compound	symmetry	system	method	theoretical band gap [eV]	measured
Sr₃V₂O₈	R-3m	-	r2SCAN	4.09	optical gap = 3.75 eV (powder, diffuse reflectance edge)
Co₂Ni₁₄Si₁₆C	P1	no spin	r2SCAN	0.00	-
ReSeS	P-1	-	HSE06	1.79	ReSeS (alloy, P-1): optical gap = 1.39 eV (exciton peak in optical absorption)
CaCd₂P₂	P-3m1	-	DD-RSH-CAM with spin-orbit coupling	1.62	band gap = 1.58 eV (powder, photoluminescence)
wadsleyite (Mg₂SiO₄)	Imma	-	HSE06	6.63	Mg2SiO4 (forsterite, Pnma): band gap = 8.8 eV
BaCdPF	P4/nmm	-	DD-RSH-CAM with spin-orbit coupling	2.23	-
Sr₂Bi₂S₅	P-3m1	-	DD-r²SCANH with spin-orbit coupling	1.66	-
InGe₂SbTe₅	P3m1	-	HSE06	0.43	-
stannite Cu₂ZnSiTe₄	I-42m	-	DD-RSH-CAM with spin-orbit coupling	0.96	band gap = 1.47 eV (tetragonal)
gamma-Bi₂MoO₆	-	-	HSE06	3.21	band gap = 2.54 eV (orthorhombic Aurivillius, powder, UV-vis diffuse reflectance)
ScNbO₄	C2/c	-	HSE06	4.93	ScNbO4 (monoclinic wolframite-type, P2/c): band gap = 4.8 eV (powder, UV-vis diffuse reflectance)
Ti₃InC₂ MAX phase	-	-	r2SCAN	0.00	-
Ag₂MgSiTe₄	I-42m	-	HSE06	1.43	-
Y2O2(CN2)	P-3m1	-	HSE06	5.21	-
Ag₂HgO₂	P4₃2₁2	-	DD-RSH-CAM with spin-orbit coupling	1.72	-
ZrTi₃Ge₂	I4mm	-	r2SCAN	0.00	-
MgSnAsP	I2₁2₁2₁	-	G0W0 with spin-orbit coupling	1.85	-
CuBe₃₅Se₃₆	Cm	-	HSE06	0.75	-
Zn₂GaV₃O₁₁	P-1	-	HSE06	4.15	-
CuGa₁₅Si₁₆O₄₈	P31m	-	r2SCAN	0.63	-
MgSc₂S₄ thiospinel	-	-	QSGW	3.76	band gap = 3.0 eV (powder, 300 K, optical)
AgBiI₄	Imma	-	r2SCAN	1.31	AgBiI4 (rudorffite, hexagonal setting, R-3m): band gap = 1.72 eV (powder, UV-vis diffuse reflectance)
Zr₅AlSb₃	P6₃/mcm	-	r2SCAN	0.00	-
Cs₂Cu₂TiSe₄	P4₂/mcm	-	HSE06	2.23	-
Ce₅Hf₂O₁₂	C2/m	-	HSE06	0.25	-
SiAsTe₃	R-3	-	DD-RSH-CAM with spin-orbit coupling	0.85	-
SrIrO₄	C2/c	-	r2SCAN	0.75	-
CaZnF₄	I4₁/a	-	HSEsol	7.70	-
LiNbO3-type ZnTiO₃	-	-	HSE06	4.58	ZnTiO3 (R-3): band gap = 3.06 eV
Ba₇HfTa₈O₁₆N₈	Pmm2	-	HSE06	0.00	-
CuIn₂₄Si₁₁S₃₆	P1	-	r²SCAN+rVV10	0.08	-
WTeSe	C2/m	-	r²SCAN+rVV10	0.00	-